Computed values

zircon-type ScPO4 [I41/amd], -1% biaxial strain in the (001) plane by PET-OMat-S (machine-learned potential) → volume 10.7 Å³ per atom [experiment: unstrained ScPO4 (I41/amd): volume 10.50 Å³/atom (diffraction)]
Ag2LiScCl6 [Fm-3m], at 6 GPa by DFT-PBE → volume 20.6 Å³ per atom
VGeSi [I4mm] by PET-OMat-S (machine-learned potential) (remark: without LO-TO splitting) → highest zone-center phonon frequency 311 cm⁻¹
CoAl [R-3m], ferromagnetic (10-11) planes stacked antiferromagnetically by DFT (LDA) → net magnetic moment 0.00 μB per atom
InGaS2 [P6_3mc] by HSE06@PBE → calculated band gap 1.76 eV
In2GaN2Sb [Imm2] by DFT-PBEsol → volume 18.8 Å³ per atom
InBN2 [P3m1] by SevenNet-l3i5 (machine-learned potential) → elastic constant C11 87.58 GPa, elastic constant C12 326.1 GPa, elastic constant C13 123.8 GPa, elastic constant C33 491.1 GPa, elastic constant C44 50.55 GPa
PbZrO3 [Amm2] by HSE06@PBE → calculated smallest direct gap 3.977 eV
TiSiO4 [F-43m], at 1.5 GPa by DFT-PBEsol → calculated smallest direct gap 4.475 eV
body-centered cubic K by DFT-PBEsol (remark: doubtful) → volume 70.6 Å³ per atom [experiment: volume 71.77 Å³/atom (66 K, diffraction)]
MnMoSi2 [P21], on the lattice of MnMoGe2 by DFT-PBE → density of states within about 0.2 eV of the Fermi level 0.601 states/eV per atom, spin polarisation near the Fermi level -4.16 %, largest spin moment on one atom 2.420 μB
W4CrN5 [I4/m], at 3 GPa by DFT (r2SCAN) → volume 10.0 Å³ per atom